DFT results

r²SCAN run on low quartz (silicon dioxide), Al(Si)-H(i), charge 0 (remark: such values missed their lab check) finished: initial-state Si 2p binding-energy shift from the perfect crystal (one atom 3.1 Å from the defect's centre) = -0.52 eV, initial-state O 1s binding-energy shift from the perfect crystal (one atom 3.3 Å from the defect's centre) = 0.20 eV, initial-state O 1s binding-energy shift from the perfect crystal (one atom 3.4 Å from the defect's centre) = 0.39 eV, initial-state Si 2p binding-energy shift from the perfect crystal (one atom 3.4 Å from the defect's centre) = -0.51 eV, initial-state O 1s binding-energy shift from the perfect crystal (one atom 3.7 Å from the defect's centre) = 0.13 eV, initial-state Si 2p binding-energy shift from the perfect crystal (one atom 3.8 Å from the defect's centre) = -0.49 eV
r2SCAN+rVV10 run on AlEt3 adsorbed on Si0.5Ge0.5(100), with OH on each dimer's Si and H on its Ge, on alternate sides of the row, coverage 0.82 per nm², intact (remark: one random arrangement of the alloy; at best metastable, as a reacted form is lower in r2SCAN+rVV10) finished: shortest bond from adsorbate Al to surface O = 1.96 Å, largest change in Al-C bond length on adsorption = 0.035 Å
PBEsol run on L12 ScGa3 finished: lattice constant a = 4.0476 Å [observed: a = 4.095 Å (diffraction)]
BEEF-vdW + harmonic transition-state theory on rescaled rev-vdW-DF2 geometries and vibrations run on migration of the B atom deeper into C54-type TiSi2 at its Si-terminated (111) surface, axes a < b < c, 1.5 B atoms/nm², from its most stable site up to 2.15 Å deep to that 2.15 to 4.3 Å deep (remark: not checked against measurements; the clean surface is partly reconstructed) finished: log10 of the rate constant in s⁻¹ (200 °C) = -2.4, log10 of the rate constant in s⁻¹ (300 °C) = 0.3, log10 of the rate constant in s⁻¹ (400 °C) = 2.2
r2SCAN+rVV10 run on bare amorphous HfO2, ligand transfer O* + PCl3 → O-PCl2* + Cl*, which hands Cl to a top Hf atom (originally bonded to 5 O), 1.19 nm² cell (remark: one patch of a glass that a learned potential made) finished: length of the new Cl-Hf bond in the product = 2.39 Å, length of the new P-O bond in the product = 1.59 Å
LAK on r2SCAN geometries run on amorphous multicomponent oxide with In, Ga and Zn cations in a mole ratio of 2:3:1, Ga atom (bonded to 4 O; 3.04 Å from the defect) at interstitial H (charge -1; as H on metal; nearest metals Ga at 1.8 Å, In at 2.0 Å, Ga at 2.8 Å, Ga at 3.0 Å and Ga at 3.2 Å) (remark: such values missed their lab check; a learned potential made the glass; usually not the lowest form at this charge) finished: quadrupole coupling C_Q of ⁷¹Ga = -13.6 MHz
r2SCAN with semicore states run on amorphous multicomponent oxide with In, Ga and Zn cations in a mole ratio of 2:1:2, In atom (bonded to 6 O at 2.09 to 2.33 Å), defect-free, quenched sample 2 (remark: such values missed their lab check, which had only other elements; a learned potential made the glass) finished: quadrupole coupling C_Q of ¹¹⁵In = -221 MHz
transition-state theory on rev-vdW-DF2//r2SCAN+rVV10 run on bare Ru(0001), MoO2Cl2 adsorbed on a full inhibitor layer of acetylacetone (enol) (bound by Hacac → C5H7O2* + ½ H2; 2.5 per nm²), less one molecule per cell,, 1.57 nm² cell (remark: not checked against measurements; with estimated vibrations) finished: Arrhenius activation energy of molecular desorption (400 °C) = 2.10 eV, log10 of the rate constant of molecular desorption in s⁻¹ (250 °C) = -2.9, log10 of the rate constant of molecular desorption in s⁻¹ (400 °C) = 1.7, log10 of the rate constant of molecular desorption in s⁻¹ (550 °C) = 4.5
r2SCAN+rVV10 run on polar Pca2₁ ZrO2 containing Ni on 3.12% of cation sites together with compensating O-site vacancies on 1.56% of O sites, stress-free, one quasi-random Zr31NiO63 cell, single domain, axis 1 the long one and 3 along the polarization as counted from fluorite (remark: not checked against measurements) finished: elastic constant C44 = 82 GPa, elastic constant C55 = 81 GPa, elastic constant C66 = 114 GPa
r2SCAN on r2SCAN+rVV10 geometries run on C on the N site at the 180° domain boundary on the (10-10) plane in wurtzite AlN, the zigzag inversion boundary IDB*, charge -1, one defect per 93 Å² of wall, wall moving held flat (remark: not checked against measurements) finished: barrier for the same area of wall without the defect = 3.110 eV
HSE06 on r2SCAN+rVV10 geometries run on Pca2_1 Hf0.5Zr0.5O2 (100) slab in vacuum (6 cation layers), polar axis c, Hf and Zr in alternate planes, with 4 H2O taken up on each face per 26 Å² cell (remark: not checked against measurements; some molecules are loosely bound and turn easily; sensitive to the arrangement of H) finished: vacuum level at the polarization's positive face minus that at its negative face = -0.29 eV, change in ionisation energy from the bare film (from the bulk band edge, mean of both faces) = -2.20 eV
rev-vdW-DF2//r2SCAN+rVV10 run on Ge(001) 2×1 surface without co-adsorbates, reaction SiH2* → SiH* + H* (decomposition of an adsorbed fragment; the group's H moves to a surface Ge atom that is bonded to its site) bridging neighbouring atoms of two dimers in one row (Ge and Ge), 2.56 nm² cell (remark: not checked against measurements) finished: reaction energy = 0.41 eV, reaction energy (to the product, at the best site found) = -0.13 eV
harmonic transition-state theory on optB88-vdW//rev-vdW-DF2 run on NH3* + F* -> NH2* + HF* on N/Ti-terminated TiN (100) (remark: the same calculation in rev-vdW-DF2 missed its lab check on barriers; freeing the products takes more than this barrier; a lower minimum lies just before the saddle; a reactant or product has no intact minimum) finished: log10 of the forward rate constant in s⁻¹ (200 °C, per site at unit coverages) = -5.1, log10 of the forward rate constant in s⁻¹ (300 °C, per site at unit coverages) = -1.8, log10 of the forward rate constant in s⁻¹ (400 °C, per site at unit coverages) = 0.5
r2SCAN+rVV10 run on clean tungsten (110) surface, reaction butanal → C4H7O* + H* (by C-H scission), 1.13 nm² cell (remark: this method missed its lab check on barriers) finished: activation barrier (from the adsorbed state) = 0.34 eV, transition-state energy (relative to the separated reactants) = -2.42 eV
ωB97M-V//ωB97X-D3(BJ) run on gaseous ScCl3(OH2), name: aquatrichloroscandium finished: Sc 3d share of the extra electron's orbital in the relaxed anion = 58 %, Sc 4s share of the extra electron's orbital in the relaxed anion = 17 %, share of the extra electron's orbital in the relaxed anion that lies outside the free atoms' occupied shells = 21 %, root-mean-square radius of the extra electron's orbital in the relaxed anion = 1.5 Å
r²SCAN run on zinc-blende GaP [F-43m], interstitial P, charge +1, Cs symmetry, local vibrational mode: the 6th highest of 6 found about its light atoms, mostly of atoms other than the defect's P, in a phonon gap (remark: further local modes may be missing) finished: share of the mode's kinetic energy (on a P 2.19 Å from the defect's P, the higher in share of 2 such) = 0.32, share of the mode's kinetic energy (on a P 2.19 Å from the defect's P, the lower in share of 2 such) = 0.31, share of the mode's kinetic energy (on a nearby Ga, the higher in share of 2 such) = 0.10, share of the mode's kinetic energy (on a nearby Ga, the lower in share of 2 such) = 0.09, share of the mode's kinetic energy (on the defect's P) = 0.05